| formula | space group | functional | atomic volume [Å³/atom] | measured |
|---|---|---|---|---|
| ClSbSr2 | R-3m, #166 | r2SCAN+rVV10 | 34 | - |
| vacancy-ordered double perovskite Br6Cs2Hf | - | r2SCAN+rVV10 | 35 | - |
| BiClSr2 | R-3m, #166 | r2SCAN+rVV10 | 35 | - |
| Ba2IP | R-3m, #166 | r2SCAN+rVV10 | 40 | - |
| chalcopyrite AgGaS2 | I-42d, #122 | r2SCAN | 22 | volume = 21.15 Å³/atom (diffraction) |